HSE gives the (101) surface of PtNi5 (P4/mmm) (12.5 Å film) (remark: doubtful: the cells may be in different spin or electronic states, so their differences needn't come from the stated change) a density of states within about 0.2 eV of the Fermi energy of 0.277 states/eV per atom, a spin polarization around the Fermi energy of -17.22 % and a highest spin moment of any atom of 1.203 μB.

HISS predicts that iridium-site ruthenium (Ru(Ir)) in tetragonal SrIr2Ge2 (I4/mmm) (sublattice concentration 1/10) has a density of states within about 0.4 eV of the Fermi energy of 0.202 states/eV per atom.

optPBE-vdW predicts that MoWSi2Ge2 (Cmmm) (remark: doubtful: it includes the strain energy of another functional's geometry) has an E_mix (ref. MoSiGe and WSiGe, both Cmmm) of 0.812 meV per atom.

r²SCAN predicts that Sc3In2Te6 (C2/m) has a volume of 32 Å3/atom.

r²SCAN predicts that a neutral tellurium self-interstitial (Te(i)) in monoclinic CaIn2SnTe4 (P2/m) (32-atom host supercell) has a maximum host-atom displacement of 2.095 angstrom.

r²SCAN predicts that HfZr3Pt4Al2Bi2 (C2) has an average distance between Zr and its 10 nearest neighbours of 3.009 angstrom and an average distance between Hf and its 10 nearest neighbours of 2.999 angstrom.

LDA gives bismuth-site antimony (Sb(Bi)) (site 1 of 3) in pavonite (AgBi3S5) (sublattice concentration 1/18) a computed widest DOS gap near the Fermi level EF of 0.486 eV and a computed electronic gap between occupied and empty levels of 0.486 eV. When undoped AgBi3S5 (C2/m) is measured, the band gap is 0.6 eV (polycrystal, 295 K, diffuse reflectance absorption edge).

HSE gives the neutral aluminum vacancy (V(Al)) (8-fold site) in tetragonal Y2Pt4NiAl3 (P-4m2) (30-atom cell, chemical potentials of the pure elements) (remark: doubtful: it includes the strain energy of another functional's geometry) a defect formation energy of 2.5 eV.

HSE gives the (001) surface of tetragonal MnGaGe (I4/mmm) (11.5 Å thick film) a net magnetization of 1.2 μ_B/atom.

r²SCAN predicts that the neutral rhodium vacancy (V(Rh)) (site 3 of 3) in orthorhombic Mo3Rh5 (Amm2) (32-atom host supercell) has an average outward movement of the atoms coordinating the defect site of -0.029 angstrom and a maximum host-atom displacement of 0.085 angstrom.

GGA-PBEsol gives tetragonal IrRhCo2 (I-4m2) a computed bandgap of 0.0 eV.

r²SCAN predicts that the neutral iridium vacancy (V(Ir)) in rhombohedral Mg2IrAl3 (R-3m) (24-atom cell, chemical potentials of the pure elements) has a defect formation energy of 2.7 eV.

r2SCAN+rVV10 predicts that the (110) surface of tetragonal ordered PbS0.6Se0.4 (I4/mmm) (12.0 Å thick film) has an electron affinity of 3.1 eV.

r²SCAN predicts that H substituting for O in anti-CdI2-type Ti2O (P-3m1) (1 in 9) has an a of 2.959 angstrom, a cell length c of 4.790 angstrom, an avg. dopant–NN distance (6 neighbors) of 2.146 angstrom and a per-atom volume change ΔV/V0 of -0.029 %.

GGA-PBEsol predicts that tetragonal TaTiMn4Al2 (P4/mmm) has a volume of 13 Å3/atom.

r²SCAN gives rhombohedral La3Au3As2PH3 (R3) a volume of 18 Å3/atom.